DFT results

| compound | space group | case | observed | theory | remark | highest-frequency Γ mode without LO–TO splitting [1/cm] |
|---|---|---|---|---|---|---|
| Mg3Hg2ZnTe6 | P3m1, #156 | - | - | PET-MAD-S 1.6 (machine-learned potential) | without LO-TO splitting | 283 |
| Te2Se | R3m, #160 | +2.4% isotropic strain within the (0001) plane | - | rev-vdW-DF2 | without LO-TO splitting | 182 |
| Sc3ZnAl3Si2 | P-62m, #189 | - | - | DFT (PBEsol) | without LO-TO splitting | 347 |
| Ti2Ni | I4/mcm, #140 | lattice parameters set to Hf2Ni values | - | PET-OMat-S (machine-learned potential) | without LO-TO splitting | 199 |
| Ag2CdPbTe4 | I-42m | - | - | r2SCAN meta-GGA | without LO-TO splitting | 142 |
| alpha-TiPt | - | - | - | HSE06 hybrid DFT | without LO-TO splitting | 262 |
| InSe | C2/m, #12 | - | InSe (gamma (layered), R3m): highest zone-centre phonon 227 cm⁻¹ (Raman) | rVV10 | without LO-TO splitting | 214 |
| Ti6InSn | P-6m2 | - | - | HISS | without LO-TO splitting | 296 |
| V2TaSn | Cmcm | -1.5% biaxial strain in the (001) plane | - | DFT (PBEsol) | without LO-TO splitting | 307 |
| Ba3La | Cmmm, #65 | lattice parameters set to Ba3Sr values | - | HISS | without LO-TO splitting | 70 |
| CuPt | P4/mmm, #123 | - | - | EAM (force field) | without LO-TO splitting | 239 |
| Rb2YbCl4 | I4/mmm, #139 | - | - | DFT (PBEsol) | without LO-TO splitting | 261 |
| Ti6O | P-31m | +3.6% uniaxial strain along [0001] | - | PET-OMat-S (machine-learned potential) | without LO-TO splitting | 477 |
| Al4GeHfO10 | Amm2, #38 | 5 GPa | - | HSE06 hybrid DFT | without LO-TO splitting | 927 |
| CaMgYWO6 | Cm | - | - | DFT (PBEsol) | without LO-TO splitting | 761 |
| Ti3SiC | Pm-3m, #221 | - | - | HSE06 hybrid DFT | without LO-TO splitting | 721 |
| Zn4SeS3Br4 | P1 | - | - | DFT (PBEsol) | without LO-TO splitting | 453 |
| Y3ScO6 | R-3, #148 | ε = +2% along [11-20], all other strain components zero | - | r2SCAN meta-GGA | without LO-TO splitting | 618 |
| LiAlSnS4 | I-4, #82 | - | - | DFT (PBEsol) | without LO-TO splitting | 444 |
| powellite (CaMoO4) | - | -2% isotropic strain within the (001) plane | unstrained CaMoO4 (I41/a): highest zone-centre phonon 877 cm⁻¹ (Raman spectroscopy) | r2SCAN meta-GGA | without LO-TO splitting | 905 |
| BaCdCO3F2 | P63/m, #176 | - | - | r2SCAN meta-GGA | without LO-TO splitting | 1458 |
| Hf2V2C3N | Pmmm, #47 | - | - | DFT (PBEsol) | without LO-TO splitting | 804 |
| antiperovskite Ni3InN | - | - | - | HSE06 hybrid DFT | without LO-TO splitting | 560 |
| Mo3Ir | Pm-3n, #223 | - | - | HSEsol | without LO-TO splitting | 226 |
| monoclinic Cu2SiS3 | - | - | - | r2SCAN+D4 | without LO-TO splitting | 559 |
| MgAg5 | F-43m | - | - | HISS | without LO-TO splitting | 253 |
| Rb2AuLiSe2 | C2/m, #12 | - | - | r2SCAN meta-GGA | without LO-TO splitting | 537 |
| Ti4TaCo3 | P4/mmm, #123 | ε = +1.6% along [110], all other strain components zero | - | PET-OMat-S (machine-learned potential) | without LO-TO splitting | 297 |
| AlNbO4 | I41md, #109 | shear strain of +0.75% between the [001] and [100] directions | - | DFT (PBEsol) | without LO-TO splitting | 847 |
| CaNi3B | P4mm, #99 | - | - | SevenNet-l3i5 (machine-learned potential) | without LO-TO splitting | 531 |
| Sr4Ga6O12Te | I-43m, #217 | lattice parameters set to Sr4Al6O12Te values | - | r2SCAN meta-GGA | without LO-TO splitting | 877 |
| ordered Ti0.5Zr0.5S1.5Se0.5 | Cm, #8 | lattice parameters set to HfZrS3Se values | - | rVV10 | without LO-TO splitting | 304 |